First-principles data

| Formula | Symmetry | Case | Method | Remark | Result | expt. |
|---|---|---|---|---|---|---|
| MnNi2Al4 | #166 | - | PBEsol | - | atomic volume 13.1 A^3/atom | - |
| nine-layer rhombohedral BaRuO3 | - | +2% biaxial strain parallel to (0001), zero out-of-plane strain | r²SCAN | - | mean density of states in a window of roughly ±0.4 eV centred on E_F 0.607 states/eV per atom; energy relative to the unstrained structure 8.201 meV atom⁻¹; average in-plane stress (tensile positive) 4.942 GPa | - |
| TiNb3S4Se4 | #156 | pressurized to 6 GPa | PBEsol+DMFT | - | calculated band gap 0.00 eV | - |
| BaLa2O4 | #63 | - | DD-r2SCANH | - | calculated band gap 4.88 eV | - |
| Rb2Sc2Sb2S | I4/mmm | - | HSE06 | - | calculated band gap 0.00 eV | - |
| Y2Pt5Si2 | #123 | - | r²SCAN | - | atomic volume 17.1 A^3/atom | - |
| VWS3Se | P3m1 | - | optB86b-vdW | - | calculated band gap 0.00 eV | - |
| BaCa2CuSi2O8 | P-3m1 | - | PBEsol+DMFT | - | largest persistent d-electron local moment in the paramagnet 0.922 Bohr magnetons; largest instantaneous d-shell magnetic moment 0.963 Bohr magnetons | - |
| VMn2Si | #123 | (001) in-plane biaxial strain of +1.5% | r²SCAN | doubtful | mean density of states in a window of roughly ±0.2 eV centred on E_F 0.553 states/eV per atom; average v_F 3.624 10⁵ m/s; spin polarisation near the Fermi level -26.17 %; largest atomic spin magnetic moment 2.582 Bohr magnetons | - |
| Al5NAs3Sb | #8 | - | PBEsol | - | enthalpy of formation -0.30 eV per atom | - |
| TaNb3Ru2Si4 | Cm | - | r2SCAN+rVV10 | doubtful: it includes the strain energy of another functional's geometry | enthalpy of formation -0.67 eV per atom | - |
| Lu3NbO7 | Pnma | on the lattice of La3NbO7 | DD-r2SCANH | - | calculated direct band gap 5.138 eV | unstrained Lu3NbO7 (alloy, Fm-3m): band gap = 3.8 eV (absorption edge in optical transmission) |
| Sn5SiGe6 | #156 | - | PBEsol | - | calculated band gap 0.00 eV | - |
| In2B4PSb5 | P3m1 | +1.5% biaxial strain in the (0001) plane | rev-vdW-DF2 | - | mean density of states in a window of roughly ±0.4 eV centred on E_F 0.350 states/eV per atom; average in-plane stress (tensile positive) 2.322 GPa | - |
| Nb5C4N | R-3m | at 10 GPa | SG4 | - | atomic volume 10.6 A^3/atom | - |
| Mo4Cr3WMn4Si4 | #215 | - | r²SCAN | - | mean density of states in a window of roughly ±0.4 eV centred on E_F 0.885 states/eV per atom | - |
| HfZn3Ga3 | #166 | (0001) in-plane biaxial strain of -0.5% | HSE06 | - | calculated band gap 0.00 eV | - |
| C3H9In | #86 | pressurized to 3 GPa | r2SCAN+D3(BJ) | - | lowest ω_opt(Γ) (< 0 if imaginary) -137.3 cm-1 | - |
| CsIF | #139 | - | PET-MAD-S 1.6 (machine-learned potential) | - | elastic constant C44 3.55 GPa; Poisson's ratio (Hill) 0.337; longitudinal sound velocity v_l (polycrystalline) 2.457 km s⁻¹; polycrystalline transverse sound velocity 1.217 km s⁻¹; Debye temperature from elastic constants 125.1 K | - |
| C8H12 | #15 | pressurized to 6 GPa | HISS | - | calculated direct band gap 7.956 eV; m_h* (harmonic average over directions) 3.749 mₑ | - |
| Fe5RuPd4 | #65 | - | MACE-MPA-0 (machine-learned potential) | - | lowest ω_opt(Γ) (< 0 if imaginary) 88.18 cm-1 | - |
| Ba3SSe2 | #71 | shear strain of +4.5% between the [001] and [100] directions | GLLB-SC | - | calculated band gap 4.02 eV | - |
| Al2TaNbO8 | #8 | (100) in-plane biaxial strain of -2% | r²SCAN | - | m_h* (harmonic average over directions) 3.031 mₑ; energy relative to the unstrained structure 11.24 meV atom⁻¹; average in-plane stress (tensile positive) -7.505 GPa | - |
| YZrPt2 | #123 | - | HSE12s | - | calculated band gap 0.00 eV | - |
| Ir8Li3MgGe4 | I4/mmm | - | PBEsol | - | atomic volume 13.2 A^3/atom | - |
| L12 AuCu3 | - | - | optB86b-vdW | - | mean density of states in a window of roughly ±0.2 eV centred on E_F 0.297 states/eV per atom; average v_F 8.634 10⁵ m/s | - |
| inverse perovskite La3InN | - | - | PBEsol | - | lowest ω_opt(Γ) (< 0 if imaginary) 79.43 cm-1 | - |
| Ir7Ni | #225 | - | PBEsol | - | a-axis lattice constant 7.607 angstrom; density ρ 21.19 g cm⁻³; average nearest-neighbor distance 2.690 angstrom | - |
| SrCl2 | #194 | - | DD-RSH-CAM | - | calculated band gap 6.34 eV | SrCl2 (Fm-3m): band gap = 7.5 eV |
| In2O3 | #12 | pressurized to 4 GPa | r²SCAN | - | electron band mass 0.17 mₑ | In2O3 (Ia-3) at ambient pressure: electron mass = 0.3 m_e (crystalline) |
| Ru2Cu7Al3 | I-4m2 | +2% biaxial strain in the (001) plane | r²SCAN | - | net magnetization 0.08 Bohr magnetons per atom | - |
| CdBe2ZnS4 | #156 | - | PBEsol | - | Debye temperature from elastic constants 387.9 K | - |